First-principles data

At the PBEsol level, ordered Cd0.6Mg0.4Se0.2Te0.8 (space group I-4m2) (at 1 GPa) (remark: doubtful) shows a mean electronic relative permittivity of 7.297 and a long-wavelength refractive index (mean over directions) of 2.701.

According to PBEsol, ordered Mg0.75Zn0.25Se0.75Te0.25 (space group Cm) has a mean electronic relative permittivity of 5.665 and a long-wavelength refractive index (mean over directions) of 2.380.

At the PBEsol level, SrCsF3 (space group R-3c) shows a mean electronic relative permittivity of 2.303, a long-wavelength refractive index (mean over directions) of 1.518 and a birefringence (extraordinary less ordinary index) of -0.007.

At the LDA level, CaRhO6I (space group P312) (on the lattice of BaRhO6I) (remark: doubtful) shows a mean electronic relative permittivity of 5.397 and a long-wavelength refractive index (mean over directions) of 2.323.

According to PBEsol, Sr5BaSe3Te3 (space group Cm) has a mean electronic relative permittivity of 5.906 and a long-wavelength refractive index (mean over directions) of 2.430.

According to PBEsol, Cs2PbBr2ClI (space group I4mm) has a mean electronic relative permittivity of 3.788 and a long-wavelength refractive index (mean over directions) of 1.946.

At the r2SCAN level, In6CdSr3O12Te (space group R3m) shows a mean electronic relative permittivity of 3.467 and a long-wavelength refractive index (mean over directions) of 1.862.

According to PBEsol, CdZnSSe (space group Cm) (remark: doubtful) has a mean electronic relative permittivity of 6.923 and a long-wavelength refractive index (mean over directions) of 2.631.

At the PBEsol level, ordered PbMgS1.5Se0.5 (space group Pmm2) (remark: doubtful) shows a mean electronic relative permittivity of 6.319 and a long-wavelength refractive index (mean over directions) of 2.514.

According to r2SCAN, alpha-TeO2 (space group P41212) has a mean electronic relative permittivity of 5.007, a long-wavelength refractive index (mean over directions) of 2.238 and a birefringence (extraordinary less ordinary index) of 0.142. When TeO2 (P41212) is measured, the electronic permittivity is 5.38 (alpha, tetragonal paratellurite, single crystal, along c, 300 K, FT-IR reflectance), the refractive index is 2.26 (at 633 nm) and the size of the birefringence is 0.16 (paratellurite, single crystal, at 589 nm).

At the r2SCAN level, Cu2SiS2Te (space group Imm2) (at 4 GPa) (remark: doubtful) shows a mean electronic relative permittivity of 8.975 and a long-wavelength refractive index (mean over directions) of 2.996.

At the r²SCAN+D3(BJ)-ATM level, TiK2Cl2I4 (space group C2/m) (on the lattice of K2HfCl2I4) (remark: doubtful) shows a mean electronic relative permittivity of 4.326 and a long-wavelength refractive index (mean over directions) of 2.080.

According to PBEsol, HfAu2BaSe3S (space group P1) (on the lattice of BaAg2HfSe3S) (remark: doubtful) has a mean electronic relative permittivity of 9.179 and a long-wavelength refractive index (mean over directions) of 3.030.

At the PBEsol level, Zn3Mg3Se5Te (space group P3m1) (remark: doubtful) shows a mean electronic relative permittivity of 6.247 and a long-wavelength refractive index (mean over directions) of 2.499.

At the SOGGA level, In4Ca2S5O3 (space group Cm) (remark: doubtful) shows a mean electronic relative permittivity of 6.020 and a long-wavelength refractive index (mean over directions) of 2.454.

At the r2SCAN level, Mg2SrH6 (space group P4/mmm) (at 8 GPa) shows a mean electronic relative permittivity of 3.498, a long-wavelength refractive index (mean over directions) of 1.870 and a birefringence (extraordinary less ordinary index) of -0.102.

According to r2SCAN, ordered Cd0.5Mg0.25Zn0.25S0.5Se0.5 (space group Pm) has a mean electronic relative permittivity of 5.363 and a long-wavelength refractive index (mean over directions) of 2.316.

At the PBEsol level, LaNa2CsI6 (space group R3) shows a mean electronic relative permittivity of 3.576, a long-wavelength refractive index (mean over directions) of 1.891 and a birefringence (extraordinary less ordinary index) of 0.004.

At the r²SCAN+D3(BJ)-ATM level, Ba2In2O5 (space group Ima2) shows a mean electronic relative permittivity of 4.160 and a long-wavelength refractive index (mean over directions) of 2.040.

At the r2SCAN level, BeMgGe2As2P2 (space group C2) shows a mean electronic relative permittivity of 10.12 and a long-wavelength refractive index (mean over directions) of 3.182.

According to r²SCAN+D4, ordered Rb3AuI0.5Br1.5 (space group C2) has a mean electronic relative permittivity of 2.807 and a long-wavelength refractive index (mean over directions) of 1.675.

At the r²SCAN+D4 level, Zn3STeSe (space group Cc) shows a mean electronic relative permittivity of 6.658 and a long-wavelength refractive index (mean over directions) of 2.580.

At the PBEsol level, Cd5S3Se2 (space group I-4m2) (remark: doubtful) shows a mean electronic relative permittivity of 7.123 and a long-wavelength refractive index (mean over directions) of 2.669.

At the PBEsol level, Al3RhS6 (space group R-3) (+1.6% uniaxial strain along [0001]) (remark: doubtful) shows a mean electronic relative permittivity of 11.42 and a long-wavelength refractive index (mean over directions) of 3.380.